Simulation summary

IrSn2 (No. 225), +0.8% (001) biaxial strain
functional: HLE17
density of states within about 0.2 eV of the Fermi energy: 0.408 states/eV per atom
mean Fermi speed: 7.973 10⁵ m/s

Ni7W (No. 225)
functional: r2SCAN
density of states within about 0.2 eV of the Fermi energy: 0.898 states/eV per atom
spin polarization near the Fermi level: -42.19 %
maximum local spin moment: 0.871 μB

GePdTi (No. 189), uniaxial [0001] strain of +1.6%
functional: AM05
density of states within about 0.2 eV of the Fermi energy: 0.581 states/eV per atom

Ce2CuMnSi4 (No. 38)
functional: PBEsol+SOC
density of states within about 0.2 eV of the Fermi energy: 1.427 states/eV per atom
maximum local spin moment: 1.121 μB
largest single-atom μ_orb (magnitude): 0.068 μB

MoNb2NiTi2 (No. 99), +1.5% (110) biaxial strain
functional: PBEsol
density of states within about 0.2 eV of the Fermi energy: 1.040 states/eV per atom
energy difference ΔE with respect to the unstrained lattice: 3.247 meV/atom
avg. in-plane stress (+ = tension): 2.387 GPa

AlAsS2 (No. 13), under 1.5 GPa
functional: r2SCAN
density of states within about 0.2 eV of the Fermi energy: 0.154 states/eV per atom

Ti3Zn (No. 139)
functional: MS-PBEl
density of states within about 0.2 eV of the Fermi energy: 0.990 states/eV per atom
mean Fermi speed: 2.129 10⁵ m/s

A15 Cr3Rh (No. 223), biaxially strained by +1% in the (001) plane, cell otherwise fixed
functional: HSE06
density of states within about 0.2 eV of the Fermi energy: 0.788 states/eV per atom
energy difference ΔE with respect to the unstrained lattice: 4.891 meV/atom
avg. in-plane stress (+ = tension): 6.600 GPa

CaIrPb2 (No. 63), -2% (001) biaxial strain
functional: HSEsol
density of states within about 0.2 eV of the Fermi energy: 0.365 states/eV per atom
energy difference ΔE with respect to the unstrained lattice: 5.034 meV/atom
avg. in-plane stress (+ = tension): -1.860 GPa

Fe7Ni2 (No. 162)
functional: PBEsol+SOC
density of states within about 0.2 eV of the Fermi energy: 0.941 states/eV per atom
maximum local spin moment: 2.584 μB
largest single-atom μ_orb (magnitude): 0.073 μB

Ir7Pd2 (No. 189), in the Ni7Pd2 lattice
functional: PBEsol
density of states within about 0.2 eV of the Fermi energy: 0.942 states/eV per atom
arithmetic mean of the Voigt and Reuss shear moduli: 236.9 GPa
aggregate Young's modulus Y (VRH): 649.8 GPa
elastic modulus C11: 1253 GPa
elastic modulus C12: 758.9 GPa
elastic modulus C13: 545.8 GPa

Rh3SbZn2 (No. 164)
functional: r2SCAN
density of states within about 0.2 eV of the Fermi energy: 0.530 states/eV per atom

Co7Ge (Fm-3m)
functional: r2SCAN
density of states within about 0.2 eV of the Fermi energy: 0.667 states/eV per atom
spin polarization near the Fermi level: -47.60 %
maximum local spin moment: 1.836 μB

Cu3GePd4 (No. 139)
functional: MVS
density of states within about 0.2 eV of the Fermi energy: 0.306 states/eV per atom

Hf3SiO (Cmcm)
functional: MS-B86bl
density of states within about 0.2 eV of the Fermi energy: 0.281 states/eV per atom

Fe3NiS6 (R-3)
functional: PBEsol
density of states within about 0.2 eV of the Fermi energy: 0.968 states/eV per atom
spin polarization near the Fermi level: -42.85 %
maximum local spin moment: 1.068 μB

Cd4SnSe5 (I4/mmm), +0.75% uniaxial strain along [110]
functional: PBEsol
density of states within about 0.2 eV of the Fermi energy: 0.172 states/eV per atom
energy difference ΔE with respect to the unstrained lattice: 0.309 meV/atom
uniaxial stress (tension positive): 0.714 GPa

ErISe (No. 59)
functional: rVV10
remark: not the ground state
density of states within about 0.2 eV of the Fermi energy: 1.636 states/eV per atom
spin polarization near the Fermi level: -82.28 %

Ni6TaV (No. 25), +3.6% (010) biaxial strain
functional: PBEsol
density of states within about 0.2 eV of the Fermi energy: 0.769 states/eV per atom
energy difference ΔE with respect to the unstrained lattice: 38.15 meV/atom
avg. in-plane stress (+ = tension): 14.43 GPa

InRu4Zr5 (No. 123), uniaxial [100] strain of -1.2%
functional: HSE06
remark: doubtful
density of states within about 0.2 eV of the Fermi energy: 0.272 states/eV per atom

Zr3W2 (I4/mmm), +0.8% uniaxial strain along [001]
functional: BLYP
density of states within about 0.2 eV of the Fermi energy: 1.469 states/eV per atom

HfSTe (No. 39), sheared by +2.25% between the [001] and [010] axes
functional: r2SCAN+D3(BJ)
density of states within about 0.2 eV of the Fermi energy: 0.130 states/eV per atom
energy difference ΔE with respect to the unstrained lattice: 1.859 meV/atom
shear component of the stress tensor: 0.964 GPa

GaPdPt2Sc4 (No. 166), uniaxial [0001] strain of +1.5%
functional: optB86b-vdW
density of states within about 0.2 eV of the Fermi energy: 0.607 states/eV per atom

Cu2GeS3 (copper germanium sulfide) (No. 44), biaxially strained by +4.5% in the (100) plane, cell otherwise fixed
functional: r2SCAN
density of states within about 0.2 eV of the Fermi energy: 0.068 states/eV per atom
avg. in-plane stress (+ = tension): 6.966 GPa

Fe4NiPt (No. 65), -0.8% (001) biaxial strain
functional: MVS
density of states within about 0.2 eV of the Fermi energy: 0.840 states/eV per atom
spin polarization near the Fermi level: -68.40 %
maximum local spin moment: 2.943 μB

MnP-type palladium monosilicide (No. 62), under 4.5 GPa
functional: HSE06
density of states within about 0.2 eV of the Fermi energy: 0.188 states/eV per atom

CuSeTeV6 (No. 174)
functional: r2SCAN
density of states within about 0.2 eV of the Fermi energy: 0.871 states/eV per atom

W3Au (Pm-3n)
functional: HSE03
density of states within about 0.2 eV of the Fermi energy: 0.525 states/eV per atom

Au2BRh4Sc2 (No. 139)
functional: LDA
density of states within about 0.2 eV of the Fermi energy: 0.475 states/eV per atom

In8W (No. 139)
functional: rev-vdW-DF2
density of states within about 0.2 eV of the Fermi energy: 0.646 states/eV per atom

Ca3MgSi6 (No. 6)
functional: optB88-vdW
density of states within about 0.2 eV of the Fermi energy: 0.159 states/eV per atom

ε-Fe3Ge, uniaxial [0001] strain of +1.2%
functional: LDA
density of states within about 0.2 eV of the Fermi energy: 0.999 states/eV per atom
spin polarization near the Fermi level: -18.16 %
maximum local spin moment: 1.971 μB
experiment: unstrained Fe3Ge (hexagonal kagome, Mn3Sn type, P63/mmc): ordered moment 2 μB (for Fe)